| formula | symmetry | case | functional | remark | calculated band gap [eV] | experimental value |
|---|---|---|---|---|---|---|
| Hg2Sn2Bi3As | C2, no. 5 | - | HISS+SOC | - | 0.00 | - |
| TiNb3B4 | Pmm2, no. 25 | - | r²SCAN | - | 0.00 | - |
| YAgTeSe | Cmm2, no. 35 | - | CAM-B3LYP | - | 4.00 | - |
| TiTa2Si2C5 | P3m1, no. 156 | - | HSE06 | - | 0.00 | - |
| Na2AuBr | Fm-3m, no. 225 | - | HSEsol | - | 1.54 | - |
| m-GaTe | - | - | rVV10 | - | 0.43 | band gap = 1.65 eV (room-temperature photoluminescence peak) |
| ordered AlP0.5Sb0.5 | P3m1, no. 156 | ε = +3% along [11-20], all other strain components zero | WC | doubtful: the gap is so narrow that the bands may be crossed or inverted | 0.11 | - |
| MgYZn4 | P6/mmm | - | r²SCAN | - | 0.00 | - |
| zinc-blende GaSb | F-43m | - | HSE06 | - | 0.80 | band gap = 0.81 eV (zinc blende, 0 K, temperature-dependent photoluminescence) |
| TiRu2IrAl2 | Cmmm, no. 65 | - | LDA (VWN) | - | 0.00 | - |
| RuMnTe4 | P2/m, no. 10 | - | r2SCAN+SOC | - | 0.00 | - |
| MgCd4S2Se3 | Imm2, no. 44 | - | HSE06 | - | 1.97 | - |
| SrCa2O3 | P-3m1, no. 164 | under an applied pressure of 4 GPa | HSE06 | - | 4.94 | - |
| Ta2Sn2S7Se | P3m1, no. 156 | +1.5% [11-20] uniaxial strain | MVS | - | 0.00 | - |
| HfPtS4 | P-3m1, no. 164 | - | HSE06+D3 | - | 1.48 | - |
| wurtzite ZnS | P63mc | +2.25% uniaxial strain along [1-100] | TASK | - | 3.84 | unstrained ZnS (P63mc): band gap = 3.87 eV |
| RuAgBi2O6 | R3 | - | PBEsol+SOC | - | 0.00 | - |
| B1 AlN | - | - | PBE0 | - | 6.73 | AlN (phase not stated): band gap = 6.28 eV (5 K, direct, optical absorption) |
| MoV2N | C2/m, no. 12 | - | HISS | - | 0.00 | - |
| L12 Cu3Al | Pm-3m, no. 221 | - | HSE06 | - | 0.00 | - |
| Sr2ScAg3 | P4/mmm, no. 123 | - | HSE06 | - | 0.00 | - |
| CsRbK2Au2Sb2 | Pm, no. 6 | -1.5% (001) biaxial strain, out-of-plane dimension fixed | PBE0 | - | 2.21 | - |
| TeS3 | R-3c, no. 167 | - | HSE06 | - | 0.00 | - |
| BaPtAl2 | R-3m, no. 166 | - | HSE12s | - | 0.00 | - |
| ScIr3 | Pm-3m, no. 221 | lattice fixed to that of VIr3 | HSE06 | - | 0.00 | - |
| In2S3 | Imm2, no. 44 | +1% [100] uniaxial strain | HSE12 | - | 2.22 | unstrained In2S3 (I41/amd): band gap = 2.1 eV |
| Ag2B2SeTe3 | C2, no. 5 | - | PBEsol | - | 0.88 | - |
| Cd4SnSe5 | I4/mmm | +2% uniaxial strain along [110] | LDA | - | 0.00 | - |
| Be2PN3 | Cmc2_1, no. 36 | - | sX-LDA | - | 6.12 | - |
| Cd3HgTl4Cl4 | I-42m, no. 121 | (001) in-plane biaxial strain of +2.4% | optB88-vdW | - | 0.00 | - |
| zinc-blende CdTe | F-43m, no. 216 | - | DD-r2SCANH | - | 1.83 | band gap = 1.47 eV (300 K) |
| Ag2ZnGeSe2S2 | C2, no. 5 | - | HSE06 | - | 1.27 | - |